DFT results

crystal & space group & case & experimental value & theory & average volume per atom [Å3/atom] \\
\hline
K₂CdSnS₄ & I4̄ & at 2 GPa & - & PET-OMat-S+D3(BJ) (machine-learned potential) & 26.0 \\
zinc-blende beryllium selenide & - & - & - & PET-OMat-S (machine-learned potential) & 17.4 \\
Ba₂NiCd & R3m & - & - & PET-OMat-S (machine-learned potential) & 39.5 \\
aluminum(III) oxide & P6₃/mmc & at 8 GPa & Al2O3 (R-3c) at ambient pressure: volume 8.47 Å³/atom (300 K, diffraction) & DFT (r2SCAN) & 8.7 \\
Cd₅ZnSe₂S₂Te₂ & Cm & - & - & DFT-PBEsol & 27.8 \\
Y₃PdNiCuAl₃ & P6̄ & - & - & DFT (r2SCAN) & 19.0 \\
tantalum trialuminide & P6₃/mmc & - & TaAl3 (I4/mmm): volume 15.75 Å³/atom (293 K, diffraction) & hybrid DFT (HSE06) & 15.8 \\
SrMgAu₂Ga₂ & P3̄m1 & - & - & DFT (r2SCAN) & 21.4 \\
Cu3Au-type VPt₃ & - & +3% uniaxial strain along [001] & unstrained VPt3 (Pm-3m): volume 14.49 Å³/atom (diffraction) & DFT (LDA) & 14.4 \\
GaAl5N5P & R3 & - & - & PET-OMAD-S (machine-learned potential) & 12.0 \\
Ca2SnO4 & Pbam & at 12 GPa & Ca2SnO4 (Pbam) at ambient pressure: volume 13.02 Å³/atom (diffraction) & BLYP & 12.7 \\
Mg₂NbPb & C2/m & - & - & SevenNet-0 (machine-learned potential) & 21.3 \\